Computed values

- carbon (C) [R-3m, #166], 2D slab, 1 ML: vdW-DF-cx work function 4.4 eV; vs experimental value: C (P63/mmc): work function 4.8 eV (film, 7 layers, Kelvin probe force microscopy in ultra-high vacuum)
- V2RuCoGe2 [Pmn21], (100) surface, 9.4 Å film: PBEsol work function 4.7 eV
- SnP [P-3m1], (11-20) surface, 8.3 Å film: LDA work function 4.8 eV
- MgBi, (11-20) film, about 9 Å thick: PBE work function 3.6 eV
- CrMoCN [P3m1], (11-20) surface, 8.4 Å film: PBE (remark: doubtful) work function 4.2 eV
- TaNbAl6 [C2/m], (010) surface, 3.9 Å film: r2SCAN work function 4.3 eV
- HfTe2, sheet: PBEsol work function 4.8 eV
- iron palladium (FePd) [R-3m, #166], (11-20) surface, d<sub>slab</sub> = 9.3 Å: optB88-vdW work function 4.7 eV
- MgAl4 [P-1], (010) surface, 18.8 Å film: PBE+D2 work function 4.1 eV
- MoGeC<sub>2</sub>(11-20) surface [P3m1, #156], d<sub>slab</sub> = 6.4 Å: PBE work function 4.7 eV
- CuRu<sub>3</sub>(111) surface [Pm-3m, #221], d<sub>slab</sub> = 4.3 Å: PBEsol work function 5.2 eV
- ScAuGe(11-20) surface [P6<sub>3</sub>mc, #186], d<sub>slab</sub> = 4.3 Å: PBEsol (remark: doubtful: the cells may differ in a second way, such as a distortion that only some of them made, so their differences needn't come from the stated change) work function 4.4 eV
- CoCu<sub>2</sub>, thin film exposing the (0001) face, t<sub>film</sub> ≈ 13 Å, surface ∥ parent {111}_cubic, outermost Cu → Au: PBE work function 5.1 eV
- TaVC<sub>2</sub>(110) surface [P4/mmm, #123], d<sub>slab</sub> = 10.8 Å: WC work function 4.0 eV
- CaZrSi2 [Amm2], (010) surface, 8.2 Å film: PBE work function 3.6 eV
- TaWO<sub>4</sub>(100) surface [Cmmm, #65], d<sub>slab</sub> = 7.0 Å: PBEsol work function 5.0 eV
- hcp Ni [P63/mmc], (0001) surface, 15.9 Å film: PBE work function 5.1 eV; vs experimental value: Ni (Fm-3m): work function 5.35 eV
- aluminum antimonide (AlSb) [R-3m, #166], 2D slab, 2-layer-thick film: optB88-vdW work function 4.7 eV; vs experimental value: AlSb (zincblende, F-43m): work function 4.86 eV
- NbWSe4 [Cm], sheet, 2 layers: r2SCAN work function 5.6 eV
- B20 MnSi [P213], (001) surface, 6.8 Å film: PBEsol work function 4.2 eV
- silicon carbide (SiC) [P3m1, #156], (11-20) surface, d<sub>slab</sub> = 9.3 Å: optB88-vdW work function 5.1 eV; vs experimental value: SiC (phase not stated): work function 3.5 eV (thermionic emission)
- RuRhGa<sub>2</sub>(110) surface [Fm-3m, #225], d<sub>slab</sub> = 10.6 Å: PBEsol work function 4.8 eV
- PbSiC<sub>2</sub>(11-20) surface [P3m1, #156], d<sub>slab</sub> = 5.1 Å: PBE+D3(BJ) (remark: doubtful) work function 4.8 eV
- Sb<sub>4</sub>Se<sub>3</sub>Te<sub>3</sub>, Cl<sub>Te</sub> (site 3 of 3) in a sheet, 1/6 substitution: PBEsol+D3 (remark: doubtful) work function 4.4 eV
- AuCuSn<sub>2</sub>(001) surface [Pnnm, #58], d<sub>slab</sub> = 8.7 Å: PBE work function 4.4 eV
- Hf<sub>2</sub>CN(11-20) surface [R-3m, #166], d<sub>slab</sub> = 6.4 Å: PBE work function 3.1 eV
- α-iron sesquioxide(0001) surface [R-3c, #167], d<sub>slab</sub> = 8.8 Å: PBEsol (remark: doubtful) work function 3.8 eV; vs experimental value: work function 5.4 eV (α, single crystal, (0001) face, polished and annealed)
- tetragonal chromium monoboride(110) surface [I4<sub>1</sub>/amd, #141], d<sub>slab</sub> = 6.1 Å: PBEsol work function 5.1 eV; vs experimental value: CrB (Cmcm): work function 3 eV (thermionic emission)
- 4Hb-TaSe2 [P63/mmc], sheet, 4 layers: r2SCAN+D3(BJ) (remark: doubtful) work function 5.5 eV
- GaCo, thin film exposing the (110) face, thickness of about 12 Å, with substitution of the outermost Ga by Hf: revPBE work function 3.6 eV
- TaNb2P3 [Cc], (010) surface, 7.0 Å film: PBEsol work function 4.2 eV
- Hf3Sb2S3 [P-62m], (10-10) surface, 6.2 Å film: PBEsol work function 3.6 eV